GGA-PBE gives a neutral Al vacancy in GaAlAsSb (R3m) (28-atom cell) a mean radial displacement of the defect's first coordination shell (positive outward) of -0.183 angstrom and a displacement d$_{max}$ of the most displaced host atom of 0.413 angstrom.
rigid-ion Morse (force field) predicts that the ordered Sn$_{0.5}$Si$_{0.5}$O$_{2}$ (010) surface (#65) (6.4 Å thin film) has a surface energy σ of 1.8 J m-2.
PET-OMat-S (machine-learned potential) gives Pd$_{5}$PtZnAl (#123) a mixing energy relative to Pt$_{6}$ZnAl and Pd$_{6}$ZnAl in the P4/mmm structure of -4.985 meV per atom.
AM05 gives the (001) face of PbCrO$_{4}$ (lead(II) chromate) (#14) (3.5 Å thin film) (remark: doubtful) an electron affinity of 4.7 eV.
r²SCAN predicts that a neutral Ga vacancy in wurtzite GaN (P63mc) (36-atom cell) has a total magnetic moment per cell of 3 μ_B and a maximum local spin moment of 0.502 μ_B.
PBE0+D3(BJ)-ATM gives Cu$_{2}$SO$_{4}$ (dicopper sulfate) (#70) a calculated smallest direct gap of 3.829 eV.
GGA-PBEsol predicts that the BaSrBiCl (110) surface (#123) (6.6 Å thin film) has an ionisation energy of 3.3 eV.
r²SCAN gives gallium incorporated on the silicon sublattice (GaSi) in MnP-type nickel monosilicide (#62) (substituted fraction x = 1/16) an energy of substitution of 0.2 eV.
MS2 predicts that a neutral H interstitial in Hf2CS (R-3m) (28-atom cell, from the pure elements) (remark: doubtful: it includes the strain energy of another functional's geometry) has a defect formation enthalpy ΔH$_{f}$ of 0.8 eV.
PET-OMAD-S (machine-learned potential) gives vacancy-ordered double perovskite rubidium hexachlorostannate(IV) (#225) a formation energy per atom of -1.5 eV atom⁻¹. In experiments on it, the formation enthalpy is -1529 kJ/mol (powder, 298 K, solution calorimetry).
SevenNet-l3i5 (machine-learned potential) gives Co2AlPb2 (P-3m1) a bulk modulus K of 43 GPa.
HSE gives copper incorporated on the magnesium sublattice (CuMg) (next to 1 S and 3 Se) in Mg$_{3}$SSe$_{2}$ (#44) (substituted fraction x = 1/15) a calculated largest E$_{g}$ near the Fermi energy of 2.202 eV, a calculated gap between the highest occupied and lowest unoccupied levels of 1.301 eV and a maximum local spin moment of 0.460 μ_B.
GGA-PBEsol predicts that a neutral carbon interstitial (C$_{\mathrm{i}}$) in TaSi$_{2}$ (tantalum disilicide) (#151) (27-atom host supercell) has a DOS near E$_{F}$ (about ±0.4 eV) of 0.290 states/eV per atom.
GGA-PBEsol gives ordered MgSn$_{0.25}$Ge$_{0.25}$Si$_{0.5}$N$_{2}$ (#1) a cell volume per atom of 12 Å³/atom.
PET-OMat-S (machine-learned potential) gives PdNiGeSi (#31) a lowest ω$_{opt}$(Γ) (< 0 if imaginary) of 93.14 cm-1.
RPBE gives arsenic incorporated on the germanium sublattice (AsGe) in GeSi$_{2}$ (#164) (substituted fraction x = 1/8) a calculated largest E$_{g}$ near the Fermi energy of 0.416 eV and a calculated gap between the highest occupied and lowest unoccupied levels of 0.000 eV.
r2SCAN+rVV10 gives Bi$_{2}$ScSbS$_{3}$Te$_{3}$ (#8) (remark: doubtful) an electron effective mass of 0.56 m0.
rev-vdW-DF2 gives NbW$_{3}$Se$_{7}$S (#6) a formation energy per atom of -0.6 eV atom⁻¹.
r2SCAN+D3(BJ) gives a freestanding sheet of BiSbSeTe$_{2}$ (#6) (2 layers thick) an energy of cleavage of 0.3 J m-2.
rev-vdW-DF2 predicts that WN (tungsten mononitride) (#156) (+1% biaxial strain in the (0001) plane) has a DOS near E$_{F}$ (about ±0.4 eV) of 0.511 states/eV per atom.
PBE+D3(BJ) predicts that N substituting for S in In3GaSe3S (P3m1) (under -3% of biaxial strain in the (0001) plane (on the ordered crystal's own axes), 1 in 4) has an energy of substitution of 2.8 eV.
GGA-PBE gives the TiGeSi (100) surface (#43) (4.9 Å thin film) (remark: doubtful: it includes the strain energy of another functional's geometry) a surface energy σ of 1.1 J m-2.
GGA-PBE predicts that carbon incorporated on the nitrogen sublattice (CN) (next to 4 In and 2 Sc) in ordered Sc$_{0.6}$In$_{0.4}$N (#12) (substituted fraction x = 1/15) has a calculated largest E$_{g}$ near the Fermi energy of 0.931 eV and a calculated gap between the highest occupied and lowest unoccupied levels of 0.000 eV.
PET-OMat-S (machine-learned potential) predicts that RuNiGeSi (P21) has a formation energy per atom of -0.4 eV atom⁻¹.